DFT results

| crystal | space group | system | functional | remark | result | expt. |
|---|---|---|---|---|---|---|
| LiC | Immm | -1.5% (100) biaxial strain | DFT-LDA | - | average electron effective mass 0.54 m₀ | - |
| GeSc2SeTe3 | Imm2 | -2.4% (001) biaxial strain | DFT (PBE) | - | volume per atom 27.2 Å³ per atom | - |
| NaI | Fm-3m | - | DFT (PBEsol) | - | harmonic mean of the directional hole effective masses 0.740 m₀ | - |
| CsPbBrCl2 | P4/mmm | +2.25% uniaxial strain along [001], other dimensions held | DFT (PBE) | - | average electron effective mass 0.24 m₀ | - |
| Au2Zr2MnF14 | C2/m | - | r2SCAN meta-GGA | - | computed E_CBM − E_VBM over the mesh k-points only (may exceed the true E_g, taken as 0 if below 0.1 eV) 0.00 eV | - |
| Ag2MgGeS4 | C2 | - | HSE06 hybrid DFT | - | computed energy gap 2.39 eV | - |
| GaInN2 | Cm | - | DFT (PBE) | doubtful: the gap is so narrow that the bands may be inverted | harmonic mean of the directional hole effective masses 0.089 m₀ | - |
| ordered W0.5Mo0.5Se2 | - | 2D form, uniaxial strain ε_xx = +0.75%, x ∥ shortest lattice vector | GFN1-xTB (tight binding) | - | average electron effective mass 0.57 m₀ | - |
| rocksalt ZnO | Fm-3m | +1.5% (001) biaxial strain | DFT-LDA | - | volume per atom 9.5 Å³ per atom | unstrained ZnO (P63mc): volume = 11.90 Å³/atom (293 K, diffraction) |
| OsRu3As8 | C2/m | - | DFT (PBEsol) | - | computed energy gap 0.51 eV | - |
| Fe2PtNi | Pmmm | - | SCAN | doubtful: it includes the strain energy of another functional's geometry | E_form -0.32 eV atom⁻¹ | - |
| BaSrF2Cl2 | Imma | uniaxial [010] strain of +1% | PBE+D3(BJ) | - | harmonic mean of the directional hole effective masses 1.480 m₀; ΔE vs. the undeformed cell 0.370 meV atom⁻¹; σ_uniaxial (tensile > 0) 0.539 GPa | - |
| MgHfZr2 | Pmm2 | - | SCAN | - | computed energy gap 0.00 eV | - |
| Ag3Cu3AlSn | Pm | ε_biax = +3.6% in the (001) plane, all other strains zero | DFT (PBE) | - | computed energy gap 0.00 eV | - |
| TiSiO4 | F-43m | +1.2% [110]/[001] shear strain | rigid-ion Morse (force field) | without LO-TO splitting | highest optical phonon frequency at Γ 1058 1/cm | - |
| HfTaCSi | R3m | - | MACE-MPA-0 (machine-learned potential) | - | E_form -0.60 eV atom⁻¹ | - |